First-principles data

According to DFT (r2SCAN), V6CrGe (Pm-3) has a lattice constant a of 4.707 angstrom, a crystal density of 6.851 g/cc, a mean nearest-neighbor separation of 2.367 angstrom, a shortest V–neighbor distance in the first coordination shell of 2.279 angstrom and a maximum distance from V to its first-shell neighbors of 2.883 angstrom.
At the hybrid DFT (HSE06) level, Cs3RbOI2 (Immm, #71) (+2% biaxial strain in the (001) plane) shows a lattice constant a of 5.851 angstrom, a lattice parameter b of 6.024 angstrom, a c of 18.95 angstrom, a crystal density of 3.749 g/cc, a mean nearest-neighbor separation of 3.150 angstrom and a shortest Rb–neighbor distance in the first coordination shell of 2.925 angstrom.
At the r²SCAN+D3(BJ) level, Na2La2SbCl5 (I4/mmm) (at 0.5 GPa) shows a lattice constant a of 6.099 angstrom, a c of 17.69 angstrom, a crystal density of 3.143 g/cc, a mean nearest-neighbor separation of 2.870 angstrom, a shortest La–neighbor distance in the first coordination shell of 2.739 angstrom and a maximum distance from La to its first-shell neighbors of 3.050 angstrom.
At the DFT (PBEsol) level, Hf4MnCu (P4/mmm, #123) shows a lattice constant a of 3.154 angstrom, a c of 10.68 angstrom, a crystal density of 13.02 g/cc, a mean nearest-neighbor separation of 2.760 angstrom, a shortest Cu–neighbor distance in the first coordination shell of 2.812 angstrom and a maximum distance from Cu to its first-shell neighbors of 3.154 angstrom.
According to DFT (r2SCAN), ordered InP0.8Sb0.2 (I-4m2, #119) (+1.5% uniaxial strain along [001]) has a lattice constant a of 4.248 angstrom, a c of 30.57 angstrom, a crystal density of 4.934 g/cc, a mean nearest-neighbor separation of 2.599 angstrom, a shortest Sb–neighbor distance in the first coordination shell of 2.775 angstrom and a maximum distance from Sb to its first-shell neighbors of 2.775 angstrom.
When CCl3F3Si (C2/m) is measured, a = 11.644, b = 9.383, c = 6.227 Å (single crystal, single-crystal X-ray diffraction, on the paper's own axes). At the HSE06+D3 level, CCl3F3Si (C2/m) shows a lattice constant a of 11.88 angstrom, a lattice parameter b of 9.352 angstrom, a c of 6.339 angstrom, a crystal density of 1.921 g/cc, a mean nearest-neighbor separation of 1.669 angstrom and a β (conventional cell) of 92.19 °.
At the hybrid DFT (HSE06) level, InSiO3 (P-31m, #162) (-2% uniaxial strain along [1-100]) shows a lattice constant a of 5.133 angstrom, a c of 5.799 angstrom, a crystal density of 4.731 g/cc, a mean nearest-neighbor separation of 1.754 angstrom, a shortest In–neighbor distance in the first coordination shell of 2.143 angstrom and a maximum distance from In to its first-shell neighbors of 2.175 angstrom.
At the DFT (r2SCAN) level, Ni8Ge (I4/mmm, #139) shows a lattice constant a of 7.410 angstrom, a c of 3.527 angstrom, a crystal density of 9.297 g/cc and a mean nearest-neighbor separation of 2.458 angstrom.
At the DFT (r2SCAN) level, SrCaCo4C4 (I422) shows a lattice constant a of 6.079 angstrom, a c of 8.167 angstrom, a crystal density of 4.527 g/cc and a mean nearest-neighbor separation of 2.031 angstrom.
At the DFT (r2SCAN) level, InMgSb (R3m) (-1.2% biaxial strain in the (0001) plane) shows a lattice constant a of 4.393 angstrom, a c of 29.46 angstrom, a crystal density of 5.280 g/cc, a mean nearest-neighbor separation of 2.955 angstrom, a shortest Sb–neighbor distance in the first coordination shell of 2.923 angstrom and a maximum distance from Sb to its first-shell neighbors of 3.237 angstrom.
According to r²SCAN+rVV10, Ti2SiPTe2 (P-4m2) has a lattice constant a of 3.518 angstrom, a c of 9.791 angstrom, a crystal density of 5.617 g/cc and a mean nearest-neighbor separation of 2.642 angstrom.
Experimentally, SrCuAs (P63/mmc) has a = 4.273 Å (X-ray diffraction). According to DFT (r2SCAN), SrCuAs (P63/mmc, #194) has a lattice constant a of 4.251 angstrom, a c of 8.577 angstrom, a crystal density of 5.594 g/cc and a mean nearest-neighbor separation of 2.723 angstrom.